Computed values

Cu2Se (Pca21), wavelength: 980, thickness: 1500, diameter: 20, bias: 2, gap: HSE06, bands: hse06
functional: AMSET (on HSE06's bands)
electron mobility in the photodiode: 83.7 cm²/Vs
photodiode hole mobility μh: 145.0 cm²/Vs

ordered BeIn0.5Ga1.5SnAs4(10-1) surface (P2)
functional: r2SCAN meta-GGA
remark: may be polar
surface energy γ: 0.87 J m-2

CNZr2 (P63/mmc)
functional: GGA-PBEsol
bulk modulus B0: 252 GPa

Cl6KV(21-1) surface (C2/c)
functional: r2SCAN+rVV10
surface energy γ: 0.21 J m-2

CeGeHfO6 (P312)
functional: r2SCAN meta-GGA
shear modulus G: 70 GPa
elastic modulus (E): 186 GPa

O3TiY (P-1)
functional: HSE06, on the structure from r2SCAN+U
optical dielectric constant ε∞ calculated with HSE06: 4.21
lab value: O3TiY (Pnma): electronic permittivity 4 (along a, 25 K, far-infrared ellipsometry)

LaPaO4 (I41/amd)
functional: r2SCAN meta-GGA
enthalpy of formation: -3.95 eV atom⁻¹

ordered K0.5Na0.5MgHF2 (Cmmm)
functional: HSE06 hybrid DFT
calculated electronic band gap: 6.95 eV

AsBeGaTe (P3m1)
functional: HSE06 hybrid DFT
minimum direct CB1–CB2 splitting near the CBM (HSE06, up to 5 eV): 2.25 eV

In2Ru3Sb5 (I-43m)
functional: r2SCAN+rVV10
enthalpy of formation: -0.23 eV atom⁻¹

CrGe2Li6Mg3O12 (P1)
functional: HSE06, on the structure from r2SCAN+U
electronic dielectric constant: 2.85

HfLu3N4 (Cmmm), spin-orbit: if heavy
functional: Ziman's formula (on r2SCAN's electron-phonon coupling, with PBEsol's spin-orbit correction)
temperature coefficient of the phonon-limited resistivity at 300 K (r2SCAN, with any spin-orbit correction): 0.470 % per K

3R-CrCuO2
functional: Meep, on r2SCAN+U with the gap of HSE06
WGP extinction ratio at 248 nm: 32.2 dB
TM transmittance of the wire-grid polarizer at 248 nm: 45 %

Na2Ta3S6 (R32), (0001) surface
functional: r2SCAN meta-GGA
surface energy γ: 0.47 J m-2

Cu7AgP16 (P1), temperature: 300
functional: Boltzmann equation in PET-MAD, on a structure that the potential relaxed and DFT didn't
direction-averaged lattice thermal conductivity at 300 K from the phonon BTE with a machine-learning interatomic potential: 0.58 W/(m·K)
largest eigenvalue of the κl tensor at 300 K (MLIP + BTE): 0.76 W/(m·K)
phonon thermal conductivity κph in the direction where it is lowest, from the Boltzmann equation with an ML potential at 300 K: 0.44 W/(m·K)
max/min LTC anisotropy at 300 K (MLIP-BTE): 1.72
average isotopically pure lattice thermal conductivity at 300 K (BTE, machine-learning potential): 0.59 W/(m·K)
average fractional linewidth Γ/ω at T = 300 K from the phonon BTE with an ML potential: 6.10 %

Cd2KTe4Y(01-13) surface (P-3m1)
functional: r2SCAN+rVV10
surface energy γ: 0.46 J m-2

PrZn2 (Imma)
functional: r2SCAN meta-GGA
volume: 21.5 Å3/atom

LiMn3Te4 (Pm-3m)
functional: r2SCAN meta-GGA
volume: 24.2 Å3/atom

AgCaI3 (R-3)
functional: r2SCAN with the gap of HSE06, with independent particles
extinction coefficient κ of the film at a wavelength of 193 nm: 1.10
optical constant n of the film at a wavelength of 193 nm: 2.16

Ba2AuAs (Fm-3m), temperature: 300
functional: Boltzmann equation in r2SCAN+rVV10
mean phonon thermal conductivity κph at 300 K calculated using r2SCAN with van der Waals corrections: 1.01 W/(m·K)
lattice thermal conductivity along the least conductive direction at 300 K (BTE, r2SCAN): 1.01 W/(m·K)
lattice thermal conductivity anisotropy ratio κ_max/κ_min at 300 K (BTE, r2SCAN): 1.00
r2SCAN BTE mode-averaged phonon linewidth normalized by frequency at 300 K: 3.79 %
off-diagonal fraction κOD/κL at 300 K (BTE, r2SCAN): 8.42 %

GeMg2Pd2Te(001) surface (P-4m2)
functional: r2SCAN+rVV10
surface energy γ: 0.92 J m-2

ordered Sn0.5Ge0.5Se0.5S0.5 (Pmc21)
functional: strained cells' stresses (r2SCAN+rVV10)
longitudinal modulus CL as entered in AMSET: 60 GPa

ordered Sn0.125Ge0.875B3 (Cm), gap: HSE06, wavelength: 589, thickness: 500
functional: an independent-particle absorption spectrum (r2SCAN, shifted to HSE06's gap)
calculated optical absorption edge minus bandgap: 0.78 eV
refractive index at a wavelength of 589 nm: 3.60
birefringence at 589 nm: 0.599

CoNi3 (P63/mmc)
functional: OFR2
largest local moment: 1.87 μB
saturation magnetization: 1.06 T
magnitude of the spin polarization at the Fermi level: 80 %
energy change from FM to the most stable non-FM ordering: 51 meV per magnetic atom
lab value: Co0.25Ni0.75 (alloy, fcc, Fm-3m): saturation moment per atom 0.876 μB (298 K); CoNi3 (Fm-3m): ordered moment 1.9 μB (for Co, neutron diffraction)